Calculated properties

When InSb (F-43m) is measured, the shear modulus is 22.1 GPa (isotropic average of measured elastic constants), the Young's modulus is 61.9 GPa (zincblende, isotropic polycrystal average), the C11 is 67 GPa (single crystal, 298 K), the C12 is 36.45 GPa (single crystal, 300 K), the C44 is 30.19 GPa (zincblende, single crystal, 298 K, adiabatic) and the Poisson's ratio is 0.27 (sphalerite).
Q: What does r2SCAN meta-GGA give for zinc-blende InSb in F-43m?
A: The shear modulus (Hill average) is 21.77 GPa, the Young's modulus (Hill average) is 55.70 GPa, the elastic constant C11 is 61.86 GPa, the elastic constant C12 is 32.26 GPa, the elastic constant C44 is 28.19 GPa and the Poisson's ratio (Hill average) is 0.280.

Task: estimate the EAM (force field) result for CoPtNi2Cu2 in P3m1 (m/n superlattice, m = 1, n = 1).
Answer: shear modulus (Hill average) 57.45 GPa, Young's modulus (Hill average) 153.4 GPa, elastic constant C11 254.0 GPa, elastic constant C12 119.8 GPa, elastic constant C13 95.17 GPa and elastic constant C33 265.5 GPa

Task: estimate the PET-OMat-S (machine-learned potential) result for Pd4SnPbGe2 in P21 (2 + 2 superlattice).
Answer: shear modulus (Hill average) 32.81 GPa, Young's modulus (Hill average) 88.92 GPa, Poisson's ratio (Hill average) 0.355, longitudinal speed of sound in a polycrystal 3.835 km/s, transverse speed of sound in a polycrystal 1.818 km/s and elastic Debye temperature 229.2 K

Q: What does MACE-MPA-0 (machine-learned potential) give for AlGaCO in P3m1 (m/n superlattice, m = 3, n = 3)?
A: The shear modulus (Hill average) is 59.88 GPa and the Young's modulus (Hill average) is 155.0 GPa.

Experimentally, GaSb (F-43m) has a shear modulus of 34 GPa (polycrystal, 298 K), a Young's modulus of 88 GPa (zincblende, isotropic polycrystal average), a C11 of 88.4 GPa (cubic, single crystal), a C12 of 40.33 GPa (298 K, ultrasonic wave velocities), a C44 of 43.16 GPa (298 K, ultrasonic wave velocities) and a Poisson's ratio of 0.31 (zincblende).
Q: What does r2SCAN meta-GGA give for GaSb-I?
A: The shear modulus (Hill average) is 34.75 GPa, the Young's modulus (Hill average) is 85.67 GPa, the elastic constant C11 is 86.36 GPa, the elastic constant C12 is 36.87 GPa, the elastic constant C44 is 43.64 GPa and the Poisson's ratio (Hill average) is 0.233.

Q: What does rev-vdW-DF2 give for HfZrS2Se2 in P3m1 (m/n superlattice, m = 1, n = 1)?
A: The shear modulus (Hill average) is 26.67 GPa, the Young's modulus (Hill average) is 65.17 GPa, the elastic constant C11 is 133.3 GPa, the elastic constant C12 is 26.92 GPa, the elastic constant C13 is 10.77 GPa and the elastic constant C33 is 43.19 GPa.

Q: What does SevenNet-0 (machine-learned potential) give for MgCdZn2O4 in P3m1 (1 + 1 superlattice)?
A: The shear modulus (Hill average) is 31.64 GPa, the Young's modulus (Hill average) is 86.86 GPa, the elastic constant C11 is 156.2 GPa, the elastic constant C12 is 90.13 GPa, the elastic constant C13 is 86.96 GPa and the elastic constant C33 is 185.1 GPa.

Q: What does SevenNet-l3i5 (machine-learned potential) give for MgZnSi2O6 in P2/m (m/n superlattice, m = 2, n = 2)?
A: The shear modulus (Hill average) is 44.89 GPa, the Young's modulus (Hill average) is 123.0 GPa, the Poisson's ratio (Hill average) is 0.370, the longitudinal speed of sound in a polycrystal is 7.287 km/s, the transverse speed of sound in a polycrystal is 3.314 km/s and the elastic Debye temperature is 519.3 K.

Task: estimate the PET-MAD-S 1.6 (machine-learned potential) result for W2TiRuIr4 in Pmm2 (m/n superlattice, m = 1, n = 1).
Answer: shear modulus (Hill average) 120.6 GPa, Young's modulus (Hill average) 313.0 GPa, Poisson's ratio (Hill average) 0.298, longitudinal speed of sound in a polycrystal 4.803 km/s, transverse speed of sound in a polycrystal 2.577 km/s and elastic Debye temperature 349.8 K

Q: What does PET-OMAD-S+D3(BJ) (machine-learned potential) give for In4AlGaN6 in Pc (m/n superlattice, m = 2, n = 2)?
A: The shear modulus (Hill average) is 59.47 GPa and the Young's modulus (Hill average) is 157.9 GPa.

Q: What does PET-OMAD-S (machine-learned potential) give for ZrTiSiGe in Pm?
A: The shear modulus (Hill average) is 81.35 GPa, the Young's modulus (Hill average) is 202.8 GPa, the highest zone-centre vibration of the computed cell is 413.0 cm⁻¹, the Poisson's ratio (Hill average) is 0.247, the longitudinal speed of sound in a polycrystal is 6.319 km/s and the transverse speed of sound in a polycrystal is 3.664 km/s.

Q: What does EAM (force field) give for FePtNi2 in Pmm2?
A: The shear modulus (Hill average) is 55.07 GPa, the Young's modulus (Hill average) is 150.0 GPa, the highest zone-centre vibration of the computed cell is 289.8 cm⁻¹, the Poisson's ratio (Hill average) is 0.362, the longitudinal speed of sound in a polycrystal is 4.409 km/s and the transverse speed of sound in a polycrystal is 2.052 km/s.